First-principles data

Formula	Symmetry	System	Theory	Result	expt.
orthorhombic CoAl	Imma	-	r2SCAN	highest magnetic moment on any atom 1.33 Bohr magnetons; saturation magnetisation μ_0M_s 0.57 T; magnitude of the spin polarisation P at the Fermi energy 11 %; lowest energy among non-FM spin configurations, referenced to FM 67 meV per magnetic atom	-
cubic La4SiTe3	Pm-3m	-	r2SCAN+rVV10	volume 32.9 Å³ per atom	-
cubic TiTa3C4	Pm-3m	-	r2SCAN	heat of formation -0.79 eV atom⁻¹	-
BaZr12Al2Ge	Cmcm	-	r2SCAN	surface energy of the most stable facet and termination 0.18 J/m2; Φ (lowest-energy face, lowest-energy termination) 2.13 eV	-
triclinic Cs2TiP4O13	P-1	-	HSE06	total magnetic moment per atom 0.00 μB per atom	-
CdCoS2	R-3m	-	r2SCAN+rVV10	shear elastic modulus 44 GPa; Young's modulus E 115 GPa	-
monoclinic PbCu4Co6Mn2O16	C2/m	-	r2SCAN+U	heat of formation -1.25 eV atom⁻¹	-
cubic Ta7Ru16Al9	Fm-3m	-	r2SCAN	shear elastic modulus 134 GPa; Young's modulus E 342 GPa	-
monoclinic ScZr3C3Br2	P2/c	-	r2SCAN	total magnetic moment per atom 0.00 μB per atom	-
cubic CsCuTeS3	P2_13	-	r2SCAN+rVV10	heat of formation -0.51 eV atom⁻¹	-
tetragonal NbTe4	P4/mcc	-	r2SCAN+rVV10	volume 29.4 Å³ per atom	volume = 28.88 Å³/atom (diffraction)
hexagonal NiTeO3	P6_3	start: r²SCAN	DFT (r2SCAN)	r²SCAN bandgap before the G₀W₀ correction 2.64 eV	-